B4N3P [P-6m2] | PET-OMat-S+D3(BJ) (machine-learned potential) (remark: without LO-TO splitting) | highest phonon wavenumber at q = 0 (without LO–TO splitting): 1633 1/cm
rhombohedral NaNbO3 [R3c], -0.75% strain applied along the [0001] axis | optB86b-vdW (remark: doubtful) | harmonic average of the effective mass of holes over crystal directions: 2.950 m0
SiO2 [C2], -2% strain applied along the [010] axis | BKS (force field) | E(ε) − E(0): 1.540 meV atom⁻¹ | uniaxial stress (tension positive): -1.355 GPa
WPt2S6, sheet | PBEsol | nearest-neighbor distance averaged over all atoms: 2.384 Å | geometric thickness (center to center of the outermost atoms): 2.956 Å | a-axis lattice constant: 5.786 Å | mean distance between the platinum site and the 6 closest atoms: 2.466 Å
ScPtSb [F-43m], constrained to the ScNiSb lattice | MACE-MPA-0 (machine-learned potential) | incompressibility: 231 GPa
TaNbCo6 [P-6m2] | PW91 | heat of formation: -0.22 eV/atom
PdNi [P-3m1] | PBEsol | mean density of states in a window of roughly ±0.2 eV centred on EF: 1.962 states/eV per atom | average Fermi velocity: 2.055 10⁵ m/s | spin polarization near EF: -74.09 % | maximum site-projected spin moment: 0.786 μB
antifluorite Na2O, -1.2% strain applied along the [111] axis | LDA | E(ε) − E(0): 0.485 meV atom⁻¹ | uniaxial stress (tension positive): -0.971 GPa
zinc-blende BP [F-43m] | GW (G₀W₀@PBE) | theoretical minimum direct band gap: 4.263 eV [observed: BP (F-43m): smallest direct gap = 4.25 eV (film, photo- and electroreflectance)]
TiCo2Al2 [I4/mmm], (001) plane strained biaxially by +2%, remaining dimensions unchanged | EAM (force field) | E(ε) − E(0): 7.244 meV atom⁻¹ | mean in-plane stress σ∥ (positive = tensile): 3.770 GPa
bcc Sb | PBE+D3(BJ) (remark: doubtful) | energy relative to the Pm-3m phase: 152.1 meV atom⁻¹
SnIn [P4/mmm] | PBE (remark: doubtful: it includes the strain energy of another functional's geometry) | ΔE vs. C2/m order: 5.704 meV atom⁻¹
Ta3NiSi4 [Pm] | PET-OMat-S (machine-learned potential) | heat of formation: -0.33 eV/atom
HfPtS4 [P2/m] | HSE03 | theoretical band-gap energy: 1.16 eV
TiVSi4 [Amm2], -1.5% strain applied along the [001] axis | PET-OMat-S (machine-learned potential) | E(ε) − E(0): 1.586 meV atom⁻¹ | uniaxial stress (tension positive): -2.545 GPa
Sn4Ge3Si3 [Imm2] | MACE-MPA-0 (machine-learned potential) | volume: 26.8 Å3/atom
V2CSi [R-3m], constrained to the Nb2CSi lattice | r2SCAN | theoretical band-gap energy: 0.00 eV
MgZn4Se3Te2 [R3m] | SevenNet-l3i5 (machine-learned potential) | incompressibility: 48 GPa
BiSb3Se2Te4 [Cm], -1.6% biaxial strain in the (001) plane | MACE-MPA-0 (machine-learned potential) | volume: 32.9 Å3/atom
SbIn2As3 [P-6m2] | r2SCAN+D3(BJ) | mean density of states in a window of roughly ±0.2 eV centred on EF: 0.416 states/eV per atom
AlVAs2I2 [Amm2], +1.5% strain applied along the [100] axis | PBE+D3(BJ) | volume: 25.5 Å3/atom
Ni2CuSn [F-43m] | PBEsol+SOC | mean density of states in a window of roughly ±0.2 eV centred on EF: 0.561 states/eV per atom | average Fermi velocity: 6.090 10⁵ m/s
PtPdTe4 [P2_1/c], -2.4% strain applied along the [001] axis | LDA | E(ε) − E(0): 3.762 meV atom⁻¹ | uniaxial stress (tension positive): -2.140 GPa
Al2InGa3N6 [P31m] | PBEsol | volume: 11.6 Å3/atom
SnGe [I-4m2] | PET-OMat-S (machine-learned potential) | softest optical mode frequency at q = 0 (negative if unstable): 60.54 1/cm
NaCuO [F-43m] | PBE | mass per unit volume: 4.452 g/cc | nearest-neighbor distance averaged over all atoms: 2.316 Å | a-axis lattice constant: 5.348 Å | mean distance between the copper site and the 4 closest atoms: 2.316 Å
CdZnF4, atomically thin sheet | HSE06 | ionisation energy: 10.53 eV
K2TaSbO6 [Fm-3m] | PBEsol | theoretical band-gap energy: 2.63 eV
AlNbO2Se2 [Cmmm] | CHGNet 0.3.0 (machine-learned potential) | volume: 16.0 Å3/atom
ZrVN2 [P4/mmm] | AM05 (remark: doubtful) | spin polarization near EF: 21.49 % | maximum site-projected spin moment: 0.444 μB
CsLiO [Cmcm] | HSE06 | theoretical minimum direct band gap: 2.840 eV
KMo2AgC2 [P-6m2] | SevenNet-l3i5 (machine-learned potential) (remark: without LO-TO splitting) | highest phonon wavenumber at q = 0 (without LO–TO splitting): 601 1/cm